First-principles data

- hexagonal perovskite BaNiO3, (10-10) in-plane biaxial strain of +1.5%, no out-of-plane cell relaxation: GGA-PBEsol (remark: doubtful) mean electronic relative permittivity 6.265, long-wavelength refractive index (mean over directions) 2.503
- Na4SeS (P4/mmm): GGA-PBEsol volume 24.2 Å³ per atom
- GdIr2Ga2 (I4/mmm): OFR2 magnetic moment 1.42 μB per atom
- NaBe4As3 (R-3m): MS1 volume 16.1 Å³ per atom
- InGa3Al4Sb8 (R3m): HSE electron effective mass 0.07 electron masses
- RbCsI2O6 (Pm): optB86b-vdW volume 18.9 Å³ per atom
- Ba2CuO3 (Immm), +1% [001] uniaxial strain, lateral dimensions fixed: r²SCAN mean distance to the nearest neighbour 2.203 Å, shortest distance from Cu to its first shell of neighbours 1.923 Å, longest distance from Cu to its first shell of neighbours 2.058 Å
- LaAgOS (P4/nmm): r²SCAN bulk modulus 80 GPa
- GeTi3C3Sn (Amm2): HISS volume 15.8 Å³ per atom
- Ti2B (R-3m): PET-OMat-S (machine-learned potential) formation energy -0.25 eV per atom
- SrSn2N2 (R-3m): HSE06+D3(BJ) theoretical smallest direct gap 1.625 eV
- InScN2 (I-42d), in the InGaN2 lattice: HSE theoretical band gap 3.35 eV
- MgMoPd6 (P4/mmm): LAK formation energy -0.20 eV per atom
- Cu4AlGaS6 (Cm), under biaxial strain of -1.2% in the (001) plane: r²SCAN volume 17.9 Å³ per atom
- BaCa8As2P4 (P1): TASK hole mass (harmonic mean over directions) 0.906 m_e
- CuInS2 (P3m1): LAK (remark: doubtful: it includes the strain energy of another functional's geometry) energy relative to the I-42d structure 92.99 meV/atom
- In3Ga2B2P7 (R3m): HSE theoretical band gap 0.52 eV
- MnCoNi3 (Cm): MEAM (force field) shear modulus (Hill average) 76.02 GPa, Young's modulus (Hill average) 200.6 GPa, highest zone-centre vibration of the computed cell 289.2 cm⁻¹, energy of mixing from MnNi4 and MnCo4 in the I4/m structure -3.249 meV/atom, Poisson's ratio (Hill average) 0.320, longitudinal speed of sound in a polycrystal 5.781 km/s
- MgNi2Ga (P4/mmm): SevenNet-l3i5 (machine-learned potential) volume 13.0 Å³ per atom
- TeO2 (C2), under biaxial strain of -1.5% in the (100) plane: LMBJ theoretical smallest direct gap 4.218 eV; vs measured: unstrained TeO2 (alpha-TeO2 (paratellurite), P41212): smallest direct gap = 3.79 eV (powder, diffuse reflectance spectroscopy)
- Mg4ZnO5 (R-3m), +1.6% biaxial strain in the (0001) plane: rigid-ion Morse (force field) volume 9.6 Å³ per atom
- 4H-Ag (P6_3/mmc), under biaxial strain of -2% in the (0001) plane: EAM (force field) energy relative to the unstrained cell 9.259 meV/atom, mean in-plane stress, positive in tension -4.588 GPa
- Tl2H2I3Br (Fmm2): SCAN+rVV10 volume 31.3 Å³ per atom
- TiMo3 (Immm): r²SCAN volume 15.6 Å³ per atom